Formula  Space group  Case  Theory  Remark  Result  experimental value
Hg3S2Te  #156  -  PET-OMat-S (machine-learned potential)  -  G_Hill 12.39 GPa; Hill-averaged Young's modulus 33.75 GPa; second-order elastic constant C11 61.57 GPa; second-order elastic constant C12 29.30 GPa; second-order elastic constant C13 28.39 GPa; second-order elastic constant C33 73.03 GPa  -
zinc-blende GaAs  F-43m  -3% uniaxial strain along [001]  PBE  -  volume 24 Å³ per atom  unstrained GaAs (F-43m): volume 22.59 Å³/atom (diffraction)
TaNbO5  #11  -1.5% biaxial strain parallel to (001)  PBEsol  -  strain energy per atom 6.914 meV/atom; mean in-plane normal stress in the tension-positive convention -5.545 GPa  -
CeCu2Ge2  #139  -  PBEsol  doubtful  DOS near EF (about ±0.2 eV) 1.198 states/eV per atom; spin polarisation of the electronic states near the Fermi level 63.91 %  -